Computed values

With HSE, we obtain for cubic tungstia ((001) biaxial strain, ε = -2%) a calculated lowest direct bandgap of 2.702 eV. As measured, unstrained WO3 (P21/c) has a smallest direct gap of 3.5 eV (direct optical gap, photoelectrochemical).

Calculations on cinnabar CdTe in P3221 (on the lattice of HgTe) with GGA-PBEsol yield a bulk elastic modulus of 34 GPa. As measured, CdTe (zincblende, F-43m) has a bulk modulus of 42 GPa (powder, high-pressure XRD).

With GGA-PBE, we obtain for ordered Ba0.5Sr0.5HfO3 in Fm-3m an average volume per atom of 14.6 A^3/atom.

Calculations on HfTiGe$_{2}$O$_{8}$ in I$\bar{4}$, #82 with GGA-PBE (remark: doubtful: it includes the strain energy of another functional's geometry) yield an enthalpy of formation of -2.33 eV/atom.

With SevenNet-0 (machine-learned potential), we obtain for MgZn3Se4 in R3m an enthalpy of formation of -0.85 eV/atom.

Calculations on In$_{2}$AlSbAs$_{2}$ in I$\bar{4}$m2, #119 with PBE0 yield a calculated energy gap of 1.01 eV.

Calculations on CsLuCl$_{4}$ in R$\bar{3}$m, #166 with SevenNet-l3i5 (machine-learned potential) yield an enthalpy of formation of -2.14 eV/atom.

With DFT-LDA, we obtain for molybdenum (Mo) a DOS within ~0.2 eV of E$_{F}$ of 0.630 states/eV per atom and a mean Fermi velocity ⟨v$_{F}$⟩ of 8.034 10⁵ m/s.

Calculations on SrCd$_{2}$As$_{2}$ in P$\bar{3}$m1, #164 (uniaxially strained by +3% along [1$\bar{1}$00], zero transverse strain) with PET-MAD-S 1.6 (machine-learned potential) (remark: without LO-TO splitting) yield a highest-frequency Γ mode without LO–TO splitting of 155 1/cm.

Calculations on SrLa2P2Cl2 in Cc (+1% biaxial strain in the (001) plane, other dimensions held) with GGA-PBE yield a calculated energy gap of 1.19 eV.

Calculations on RuCoNi2Al5 in Pmm2 (at 16 GPa) with RPBE (remark: doubtful) yield a largest local spin magnetic moment μ$_{spin}$ of 0.743 μB.

Calculations on Sr2NiWO6 in I4/m with SCAN yield a largest local spin magnetic moment μ$_{spin}$ of 1.685 μB. In experiments on it, the ordered moment is 1.9 μB (for Ni, give or take 0.2, at 1.5 K, by neutron diffraction, on a powder).